crystal & space group & case & theory & remark & result & measured \\
\hline
stillwellite-type lead borophosphate & - & under 6 GPa & PBEsol & - & calculated E$_g$ (direct) 4.770 eV & - \\
Cu$_2$MnSbS$_4$ & No. 42 & parallel spins & BEEF-vdW & - & volume per atom 21.5 Å^3/atom & - \\
MgYPd$_5$AsP & No. 99 & - & PBEsol & - & formation energy per atom -0.83 eV atom⁻¹ & - \\
Pt$_3$Ni$_3$Mg$_2$ & No. 47 & lattice parameters set to Pt$_3$Ni$_3$Zn$_2$ values & SevenNet-0 (machine-learned potential) & - & compression modulus 189 GPa & - \\
Cd$_2$LaRh & No. 63 & uniaxial strain ε = +3% along [010] & optB86b-vdW & - & density of electronic states g(E) within roughly 0.2 eV on either side of the Fermi level 0.573 states/eV per atom & - \\
Co$_3$Sn$_2$Pd$_2$Ni & No. 115 & - & MACE-MPA-0 (machine-learned potential) & doubtful: it relaxed to a cell whose proportions differ from the given one's by over 8% & volume per atom 14.4 Å^3/atom & - \\
MnGe$_4$S$_5$ & No. 79 & opposite spins on successive (101) layers & PBEsol & - & theoretical density 4.549 g/cc; mean nearest-neighbor separation 2.556 angstrom & - \\
CrHf$_2$NbN$_4$ & No. 119 & - & TM & doubtful: it includes the strain energy of another functional's geometry & formation energy per atom -1.36 eV atom⁻¹ & - \\
Cu$_{2}$CeLa$_{3}$O$_{8}$ & Amm2, no. 38 & at 6 GPa & PBEsol & - & largest local spin magnetic moment μ$_{spin}$ 0.007 μ_B & - \\
MnIrO$_4$ & No. 10 & - & rVV10 & - & shortest distance between iridium and a neighbouring atom 2.026 angstrom & - \\
BaAg$_2$HfSe$_4$ & No. 23 & - & LDA & - & reciprocal of the direction-averaged inverse hole effective mass 0.269 m0 & - \\
Pb$_3$SnS$_4$ & No. 123 & P4/mmm-ordered & vdW-DF3-opt2 & doubtful: it includes the strain energy of another functional's geometry & energy relative to the ordered Pmn21 structure -4.416 meV atom⁻¹ & - \\
orthorhombic tridymite (silicon dioxide) & No. 20 & shear strain of +1.8% between the [001] and [100] directions & HSE06 & - & calculated E$_g$ (direct) 7.417 eV; strain energy per atom 0.394 meV atom⁻¹; shear stress 0.455 GPa & unstrained SiO2 (P42/mnm): optical gap = 8.75 eV (single crystal, 290 K, optical absorption threshold) \\
AuGeBi & No. 156 & - & HSE06 & - & density of electronic states g(E) within roughly 0.2 eV on either side of the Fermi level 0.343 states/eV per atom; mean magnitude of the group velocity on the Fermi surface 10.78 10⁵ m/s & - \\
Cs2H2Te & C2/c & +2% biaxial strain in the (010) plane, other dimensions held & r2SCAN+rVV10 & doubtful & reciprocal of the direction-averaged inverse hole effective mass 2.533 m0 & - \\
Au$_4$Bi$_3$Sb & No. 139 & - & PET-OMat-S (machine-learned potential) & - & compression modulus 74 GPa & - \\